Simulation summary

Compound, Space group, Case, Functional, Remark, Result, expt.
L12 FeNi3, -, -, r2SCAN+D3, -, incompressibility 219 GPa, -
ZrSe3, P21/m, -, r2SCANh, -, E_form -1.28 eV atom⁻¹, -
rock-salt TmTe, Fm-3m, 4f electrons in the valence, PBE0, -, polycrystalline shear modulus G 26.6 GPa; isotropic Young's modulus 64.7 GPa; isotropic transverse contraction ratio 0.217; stiffness matrix element C11 93.3 GPa; stiffness matrix element C12 10.5 GPa; stiffness matrix element C13 10.5 GPa, "C11 = 102 GPa, C12 = 6 GPa"
dolomite (CaMg(CO3)2), -, on the r2SCAN+rVV10 structure, r2SCAN meta-GGA, -, high-frequency dielectric constant 2.67, -
monoclinic Tl2Hg3Te4, "C2/c, no. 15", -, HSE06+D3, -, calculated band gap E_g 1.07 eV, optical gap = 0.9 eV (at an unstated temperature)
tetragonal CuAlTe2, "I-42d, no. 122", on the r2SCAN+rVV10 structure, HSE06 hybrid DFT, -, calculated band gap E_g 2.22 eV, band gap = 2.06 eV (approximate)
monoclinic TaCl3, "C2/m, no. 12", -, BLYP, it relaxed far from the starting structure, net spin moment 0.00 Bohr magnetons per atom, -
rhombohedral SnP2S6, "R3, no. 146", on the r2SCAN+rVV10 structure, evGW0, -, calculated band gap E_g 2.58 eV, "band gap = 2.3 eV (layered rhombohedral R3, single crystal, UV-Vis-NIR transmission)"
orthorhombic CeRhAs, "Pnma, no. 62", -, AM05, -, unit cell dimension a 7.100 Å; b-axis length 4.333 Å; c 7.356 Å, "a = 7.535, b = 4.308, c = 7.365 Å (diffraction, on the paper's own axes)"
monoclinic Sm2Mn3Sb4S12, "C2/m, no. 12", -, PBE+D3, D3 may have made this false; 4f moments left out, spin magnetic moment of Mn 3.95 μB, -
tetragonal InAlP2, "I-42d, no. 122", -, HSEsol, -, calculated band gap E_g 2.23 eV, "Al0.5In0.5P (alloy, F-43m): smallest direct gap = 2.61 eV (film, 6e+17 carriers per cm³, p-type cladding layer in laser structure, photoreflectance)"
Ti5Ge3, P63/mcm, -, HSE06 hybrid DFT, -, atomic volume 15.8 Å³ per atom, volume = 16.06 Å³/atom (diffraction)